With MACE-MPA-0 (machine-learned potential), we obtain for Ti2RuAl5 in P4/mmm a shear modulus (VRH average) of 53.57 GPa, an aggregate Young's modulus Y (VRH) of 141.7 GPa, an elastic stiffness coefficient c11 of 174.2 GPa, an elastic stiffness coefficient c12 of 130.0 GPa, an elastic stiffness coefficient c13 of 100.6 GPa and an elastic stiffness coefficient c33 of 190.4 GPa.
Calculations on AlBP2 in R3m with GGA-PBEsol yield a shear modulus (VRH average) of 72.28 GPa, an aggregate Young's modulus Y (VRH) of 177.3 GPa, an elastic stiffness coefficient c11 of 198.2 GPa, an elastic stiffness coefficient c12 of 48.08 GPa and an elastic stiffness coefficient c13 of 52.46 GPa.
With MACE-MPA-0 (machine-learned potential), we obtain for Ti2InB in P6_3/mmc a shear modulus (VRH average) of 55.78 GPa, an aggregate Young's modulus Y (VRH) of 145.8 GPa, an elastic stiffness coefficient c11 of 192.1 GPa, an elastic stiffness coefficient c12 of 96.87 GPa, an elastic stiffness coefficient c13 of 85.16 GPa and an elastic stiffness coefficient c33 of 215.0 GPa.
Calculations on KZnSb in P6_3/mmc with PET-OMAD-S (machine-learned potential) yield a shear modulus (VRH average) of 19.67 GPa, an aggregate Young's modulus Y (VRH) of 47.63 GPa, an elastic stiffness coefficient c11 of 88.35 GPa, an elastic stiffness coefficient c12 of 25.66 GPa, an elastic stiffness coefficient c13 of 6.78 GPa and an elastic stiffness coefficient c33 of 30.94 GPa.
In the lab, InSb (F-43m) shows a shear modulus of 22.1 GPa (isotropic average of measured elastic constants). In the lab, InSb (zincblende, F-43m) shows a Young's modulus of 61.9 GPa (isotropic polycrystal average). Calculations on wurtzite InSb with GGA-PBEsol yield a shear modulus (VRH average) of 19.84 GPa, an aggregate Young's modulus Y (VRH) of 51.52 GPa, an elastic stiffness coefficient c11 of 71.20 GPa, an elastic stiffness coefficient c12 of 31.44 GPa, an elastic stiffness coefficient c13 of 23.60 GPa and an elastic stiffness coefficient c33 of 83.49 GPa.
Calculations on full-Heusler ZrNi2Sn with GGA-PBEsol (remark: doubtful: differences from other cells or methods may come from unequal k-meshes, smearings or other settings) yield a shear modulus (VRH average) of 52.93 GPa, an aggregate Young's modulus Y (VRH) of 143.5 GPa, an elastic stiffness coefficient c11 of 206.1 GPa, an elastic stiffness coefficient c12 of 144.6 GPa and an elastic stiffness coefficient c44 of 76.15 GPa.
Calculations on HfPtSi in F-43m (+1.5% biaxial strain in the (111) plane) with GGA-PBEsol yield a shear modulus (VRH average) of 67.48 GPa, an aggregate Young's modulus Y (VRH) of 177.6 GPa, a strain-induced change in total energy of 7.244 meV/atom, a direction-averaged in-plane stress σ_ip (positive for tension) of 4.459 GPa and a Hill-averaged Poisson ratio of 0.316.
Calculations on RuCuAl in F-43m with GGA-PBEsol yield a shear modulus (VRH average) of 14.76 GPa, an aggregate Young's modulus Y (VRH) of 42.97 GPa, an elastic stiffness coefficient c11 of 177.1 GPa, an elastic stiffness coefficient c12 of 151.6 GPa, an elastic stiffness coefficient c44 of 16.32 GPa and a Hill-averaged Poisson ratio of 0.455.